Compound & Space group & Case & Functional & Remark & Result & experiment \\
\hline
V3WNi2C & Fd-3m & - & DFT (PBE) & - & maximum spin magnetic moment on a single atom 0.000 Bohr magnetons & - \\
CaCo2Si4O12 & C2 & - & r2SCAN+rVV10 & doubtful: differences from other cells or methods may come from unequal k-meshes, smearings or other settings & maximum spin magnetic moment on a single atom 3.031 Bohr magnetons & - \\
La4NiMn2O10 & I4/mmm & - & DFT (r2SCAN) & - & maximum spin magnetic moment on a single atom 3.810 Bohr magnetons & - \\
LiBaPrTeO6 & F-43m & - & HSE03 & doubtful & maximum spin magnetic moment on a single atom 1.985 Bohr magnetons & - \\
Mg3B2MnO8 & Pmc21 & - & PBE+U & - & maximum spin magnetic moment on a single atom 3.280 Bohr magnetons & - \\
Sr3CaCr4O12 & Pm & - & PBE+U & - & maximum spin magnetic moment on a single atom 2.060 Bohr magnetons & - \\
ScNi4Ga8 & I4/mmm & - & DFT (PBE) & - & maximum spin magnetic moment on a single atom 0.000 Bohr magnetons & - \\
MnS & R-3m & -2.4% biaxial strain in the (0001) plane & DFT (r2SCAN) & - & maximum spin magnetic moment on a single atom 4.238 Bohr magnetons & unstrained MnS (α, Fm-3m): ordered moment = 5 μB (for Mn, 4.2 K) \\
CoAl2O4 & Fd-3m & - & PBE+U & - & maximum spin magnetic moment on a single atom 2.700 Bohr magnetons & ordered moment = 1.9 μB (spinel, for Co, 3 K, neutron powder diffraction) \\
CsV3F10 & Pmma & - & DFT (r2SCAN) & - & maximum spin magnetic moment on a single atom 1.860 Bohr magnetons & - \\
α-Fe2O3 & R-3c & spins alternating (10-10) planes & hybrid DFT (HSE06) & - & maximum spin magnetic moment on a single atom 4.152 Bohr magnetons & Fe2O3 (α, corundum, R-3c): ordered moment = 5 μB (for Fe) \\
layered perovskite K2NiF4 & - & ε_biax = +2.4% in the (001) plane & vdW-DF-cx & - & maximum spin magnetic moment on a single atom 1.688 Bohr magnetons & unstrained K2NiF4 (K2NiF4 type, I4/mmm): ordered moment = 2 μB (for Ni) \\
MnNiP2S6 & C2 & ε_biax = -3.6% in the (001) plane & TASK & - & maximum spin magnetic moment on a single atom 4.332 Bohr magnetons & - \\
SrB2MnO6 & R-3 & - & PBE+U & - & maximum spin magnetic moment on a single atom 3.180 Bohr magnetons & - \\
Ba2TiRuO6 & P4/mmm & - & hybrid DFT (HSE06) & doubtful & maximum spin magnetic moment on a single atom 0.101 Bohr magnetons & - \\
MgCr2Se4 & Fd-3m & - & DFT (PBE) & - & maximum spin magnetic moment on a single atom 2.997 Bohr magnetons & - \\
GdScO3 & Pnma & - & DFT (PBEsol) & - & maximum spin magnetic moment on a single atom 6.782 Bohr magnetons & - \\
CsCrTe2O6 & P63mc & - & DFT (r2SCAN) & - & maximum spin magnetic moment on a single atom 2.870 Bohr magnetons & - \\
CsKCoF4 & P1 & - & PBE+U & - & maximum spin magnetic moment on a single atom 2.770 Bohr magnetons & - \\
Gd2O3 & P-3m1 & cell parameters taken from La2O3 & B3LYP & - & maximum spin magnetic moment on a single atom 6.886 Bohr magnetons & - \\
infinite-layer CaCoO2 & P4/mmm & +2% uniaxial deformation along [100] & hybrid DFT (HSE06) & - & maximum spin magnetic moment on a single atom 2.427 Bohr magnetons & - \\
Ag4CrF7 & F-43m & - & PBE+U & - & maximum spin magnetic moment on a single atom 2.920 Bohr magnetons & - \\
monoclinic MnSb2S4 & - & ε_biax = -0.75% in the (001) plane & HSEsol & - & maximum spin magnetic moment on a single atom 4.455 Bohr magnetons & - \\
Bi2FeAlO6 & R3 & ε_biax = +0.8% in the (11-20) plane & revTPSS & - & maximum spin magnetic moment on a single atom 3.989 Bohr magnetons & - \\
SbInNi2O6 & R3 & ε_biax = +2% in the (0001) plane & DFT (PBEsol) & - & maximum spin magnetic moment on a single atom 1.392 Bohr magnetons; strain-induced change in total energy 7.364 meV/atom; avg. in-plane stress (+ = tension) 5.564 GPa & unstrained SbInNi2O6 (trigonal corundum-related Ni3TeO6 type, R3): ordered moment = 1.89 μB (for Ni, 1.7 K, neutron powder diffraction) \\
La3FeAl2O9 & P4/mmm & under 8 GPa & DFT (r2SCAN) & doubtful: the k-mesh, or the interpolation on it, may be too coarse & maximum spin magnetic moment on a single atom 3.587 Bohr magnetons & - \\
BaMoP2O8 & C2/m & - & revTPSS & - & maximum spin magnetic moment on a single atom 1.684 Bohr magnetons & ordered moment = 1.42 μB (monoclinic yavapaiite-type, for Mo, 1.5 K, neutron powder diffraction) \\
rutile-type NiF2 & - & - & DFT (PBEsol) & - & maximum spin magnetic moment on a single atom 1.621 Bohr magnetons & ordered moment = 2 μB (tetragonal, for Ni, 23 K) \\
Re2CoSi & F-43m & on the lattice of Mn2CoSi & HSE03 & - & maximum spin magnetic moment on a single atom 1.694 Bohr magnetons & - \\
Cu2CoSnS4 & C2 & cell parameters taken from Cu2CoSnSe4 & DFT (PBE) & - & maximum spin magnetic moment on a single atom 2.221 Bohr magnetons & - \\
Sc5FeN6 & P-3m1 & - & DFT (LDA) & - & maximum spin magnetic moment on a single atom 0.916 Bohr magnetons & - \\
Na2CrFeO4 & Imma & - & PBE+U & - & maximum spin magnetic moment on a single atom 4.270 Bohr magnetons & - \\